Computed values

SrCaPd2Ag2 (#44) / PBEsol / atomic volume: 20.3 Å³ per atom
Mg2Pd2In3 (#12) / PBEsol / atomic volume: 20.0 Å³ per atom
CaPd3Al2 (#191) / SevenNet-0 (machine-learned potential) / atomic volume: 18.1 Å³ per atom
Ta12Os3Ru (#139) / PET-OMat-S (machine-learned potential) / atomic volume: 17.2 Å³ per atom
W2BC2 (#44) / PBEsol / atomic volume: 9.2 Å³ per atom
MgCdSTe (#123) / HSE06 / atomic volume: 23.5 Å³ per atom
LuBiO3 (#62) / SevenNet-0+D3(BJ) (machine-learned potential) / atomic volume: 14.2 Å³ per atom
InGa5PAs5 (#8) / GFN1-xTB (tight binding) / atomic volume: 23.9 Å³ per atom
SrCuInS3 (#11) / HSE06 / atomic volume: 21.7 Å³ per atom
Pt2CoAl3 (#123) / SevenNet-l3i5 (machine-learned potential) / atomic volume: 13.7 Å³ per atom
SnGe2 (#63) / PBEsol / atomic volume: 26.5 Å³ per atom
Mo3RuCN (C2) / PBEsol / atomic volume: 11.7 Å³ per atom
Ca2CdAsSb (#36) / SCAN+rVV10 / atomic volume: 27.5 Å³ per atom
Sc2AsSb (R-3m) / PBEsol / atomic volume: 22.0 Å³ per atom
PuRh3 (#221) / PBEsol / atomic volume: 15.2 Å³ per atom; vs expt.: volume 16.11 Å³/atom (diffraction)
CsRbHg3Sn2S8 (#1) / PBEsol / atomic volume: 28.5 Å³ per atom
PuNiC2 (#38) / PBEsol / atomic volume: 12.0 Å³ per atom
Ca2YAu3 (#65) / PET-OMAD-S (machine-learned potential) / atomic volume: 22.6 Å³ per atom
ScAl3As4S16 (#82) / r²SCAN+D3(BJ)-ATM / atomic volume: 24.1 Å³ per atom
BaTl2W2O8 (R-3m) / PBEsol / atomic volume: 17.8 Å³ per atom
LiSr4Ta2NbO12 (#139) / PBEsol / atomic volume: 12.8 Å³ per atom
β-tungsten / EAM (force field) / atomic volume: 16.6 Å³ per atom; vs expt.: volume 16.42 Å³/atom (diffraction)
Sn2SbSe4 (Fdd2) / PET-OMAD-S (machine-learned potential) / atomic volume: 27.7 Å³ per atom
TaSiC2 (Cm) / r²SCAN / atomic volume: 11.7 Å³ per atom